First-principles data

| crystal | space group | system | functional | remark | result | experiment |
|---|---|---|---|---|---|---|
| Se8S | C2, No. 5 | - | r²SCAN | - | E_form 0.0 eV per atom | - |
| Al9O12(NO2)F2 | P-1, No. 2 | - | the Bethe-Salpeter equation for an X-ray absorption spectrum (on r2SCAN's bands) | - | N K-edge XANES first-peak cross section (BSE) 7.61 Mb | - |
| Ag2CdGeO4 | Pmn21, No. 31 | - | HSE06+D3 | - | average volume per atom 15 Å^3/atom | - |
| Sr7Mn4O13 | P21/c, No. 14 | - | r2SCAN+U | without scattering by spins | lattice thermal conductivity along the a axis at 300 K from the Boltzmann transport equation with r2SCAN+U 2.27 W/(m K); b-axis lattice thermal conductivity κ_l at T = 300 K from Boltzmann transport theory at the r²SCAN+U level 1.79 W/(m K); c-axis lattice thermal conductivity at 300 K from the Boltzmann transport equation with r2SCAN+U 2.13 W/(m K); maximum directional κ_L at 300 K from the r2SCAN+U phonon Boltzmann transport equation 2.39 W/(m K); average lattice thermal conductivity of the isotopically pure crystal at 300 K (BTE, r2SCAN+U) 2.06 W/(m K) | - |
| calcite-type AlBO3 | - | - | r²SCAN | - | r2SCAN full-QHA average linear CTE at 300 K 5.4 ppm/K; absolute ratio of negative- to positive-Grüneisen mode contributions to thermal expansion at 300 K, calculated with r²SCAN 0.00 %; ratio of lattice thermal conductivity to coefficient of linear thermal expansion at 300 K (r2SCAN) 8.35 MW/m | - |
| Cu3Zn | I4/mmm, No. 139 | - | r²SCAN | - | rms group velocity of electrons at the Fermi energy 12.07 10⁵ m/s; ω_p,a 9.28 eV; plasma frequency along the b axis 9.28 eV; plasma frequency for light polarized along c 9.64 eV | - |
| Zr2TiO3 | P-62m, No. 189 | gap: HSE06, wavelength: 430, period: 100, width: 30, height: 150 | Meep, on r2SCAN | - | wire-grid polarization extinction ratio (PER) at 430 nm 27.0 dB; WGP transmittance T at λ = 430 nm 74 % | - |
| Li3MgGeP3 | C2221 | no spin | r²SCAN | - | calculated direct band gap 1.89 eV | - |
| AgCuInGaTe4 | I-4 | - | HSE06+D3 | - | magnetization M 0.0 μ_B/atom | - |
| Hg3Zn3Se2S4 | P-4m2, No. 115 | bands: hse06, direction: fastest, kelvin: 300, field: 100, length: 50 | ensemble Monte Carlo (on r2SCAN's valleys corrected by HSE06) | - | peak drift velocity v_p of electrons 1.91 10⁷ cm/s; field strength at which the electron drift velocity rises to 90% of its maximum 26 kV/cm; electron peak-velocity field 33 kV/cm; electron drift velocity reduction from E_peak to 2E_peak 29 %; v_drift (electrons, F = 100 kV/cm) 1.08 10⁷ cm/s; average carrier energy for electrons under a 100 kV/cm applied field 1.182 eV | - |
| chalcopyrite ZnGeAs2 | - | temperature: 300 | r2SCAN+rVV10 | - | highest principal lattice thermal conductivity (LTC) at 300 K from an r2SCAN phonon BTE calculation 21.20 W/(m K); isotopically pure average lattice thermal conductivity at 300 K (r2SCAN, BTE) 21.19 W/(m K); four-phonon scattering fraction for heat-carrying modes at 300 K from the Boltzmann transport equation with r2SCAN 8.8 %; cutoff MFP giving half of the total lattice thermal conductivity at 300 K by the BTE with the r2SCAN meta-GGA 243.2 nm; lattice thermal conductivity along the a axis at 300 K from the Boltzmann transport equation with r2SCAN 20.27 W/(m K); lattice contribution to the thermal conductivity along b at 300 K (Boltzmann transport, r2SCAN meta-GGA) 20.27 W/(m K) | thermal conductivity 11 W/(m K) (300 K) |
| Ti4CN2 | Cmmm, No. 65 | - | r²SCAN | - | E_form -1.5 eV per atom | - |
| In8Sn2O15 | C2/c, No. 15 | - | r²SCAN | - | calculated VBM–CBM gap 0.0 eV | - |
| SiPOF5 | P21/m, No. 11 | - | HSE | - | calculated direct band gap 7.57 eV | - |
| monoclinic ZnAs2 | - | (102) surface plane | r²SCAN | - | surface energy σ 0.6 J/m² | - |
| Cs5V2Se6 | C2/m, No. 12 | - | GGA-PBEsol | - | G-modulus 5 GPa; Young's modulus of elasticity 13 GPa | - |
| Mn2In2O7 | Fd-3m, No. 227 | temperature: 300 | Boltzmann equation in PET-OMat, on a structure that the potential relaxed and DFT didn't | - | fractional contribution of the wave-like channel to κ_ph at T = 300 K from the BTE using a machine-learning potential (MLP) 23.23 %; relative contribution of four-phonon processes to the scattering of heat-carrying modes at 300 K, from the Boltzmann transport equation with a machine-learned potential 9.9 %; cutoff MFP giving half of the total lattice thermal conductivity at 300 K by the BTE with a machine-learned force field 19.1 nm; κ_lat (a axis, 300 K, MLIP-BTE) 3.45 W/(m K); b-axis lattice thermal conductivity at 300 K (machine-learned interatomic potential, phonon BTE) 3.45 W/(m K); MLIP-based BTE lattice thermal conductivity along c at 300 K 3.45 W/(m K) | - |
| pyrochlore Y2Ge2O7 | Fd-3m, No. 227 | - | HSE | - | calculated VBM–CBM gap 5.2 eV | - |
| HfB2O5 | Pmn21 | - | r²SCAN | - | D_calc 6.35 g/cm³; decomposition energy (negative if stable) 102 meV atom⁻¹; cohesive energy 7.06 eV per atom | - |
| Ag2MgSnTe4 | I-4, No. 82 | - | r²SCAN | - | E_form -0.4 eV per atom | - |
| GaGeCN | R3m, No. 160 | temperature: 300, grain: 20 | HSE | - | c-axis κ_l at T = 300 K obtained by solving the BTE at the HSE06 level 156.65 W/(m K) | - |
| YMgO2F | R3m, No. 160 | temperature: 300 | r²SCAN | - | lattice thermal conductivity κ_L in the c direction at 300 K from the phonon BTE with the r2SCAN functional 13.64 W/(m K) | - |
| La2HfO5 | Pnma, No. 62 | - | HSE | - | average volume per atom 16 Å^3/atom | - |
| SrCdO2 | Pmmn | - | HSE | - | calculated VBM–CBM gap 2.9 eV | - |
| Lu4Hf3O12 | P-1, No. 2 | - | PBE0 | - | E_form -3.7 eV per atom | - |
| BiGeTe3 | Cmc21, No. 36 | temperature: 900, bands: hse06, doping: 20 | r2SCAN's bands fitted to HSE06's (with spin-orbit coupling) | - | signed HSE06+SOC energy gap of the underlying bands (negative = overlap) 0.20 eV | - |
| K2InGaSn4 | P212121, No. 19 | (101) surface plane | r2SCAN+rVV10 | - | surface energy σ 0.6 J/m² | - |
| Na4AgAu | I422, No. 97 | spin-orbit: if heavy | the Boltzmann equation for a metal (on r2SCAN's electron-phonon coupling, with PBEsol's spin-orbit correction) | - | phonon contribution to the electrical resistivity at 300 K at the r2SCAN level, with any spin-orbit coupling (SOC) correction included 6.04 μΩ·cm; minimum over directions of the phonon-limited resistivity ρ at 300 K (r2SCAN, with SOC correction if any) 3.08 μΩ·cm; resistivity along the most resistive direction divided by that along the least resistive (r²SCAN, any spin-orbit correction included) 3.78; electron MFP at 300 K (r²SCAN, incl. SOC correction if any) 26.9 nm; Drude transport lifetime τ_tr at T = 300 K 27.7 fs; r2SCAN resistivity of a square wire of width 8 nm at 300 K, including any spin-orbit correction 10.6 μΩ·cm | - |
| MgSi(BO3)F3 | R3, No. 146 | - | HSE | - | calculated VBM–CBM gap 8.9 eV | - |
| Na3Au5S4 | Ccc2, No. 37 | - | r²SCAN | - | G-modulus 9 GPa; Young's modulus of elasticity 25 GPa | - |
| GaN | Pm-3n, No. 223 | - | HSE | - | E_form -0.4 eV per atom | GaN (P63mc): formation enthalpy -100 kJ/mol, or -0.54 eV/atom |
| SrY3Te4 | P63mc, No. 186 | - | r2SCAN+rVV10 | - | average volume per atom 31 Å^3/atom | - |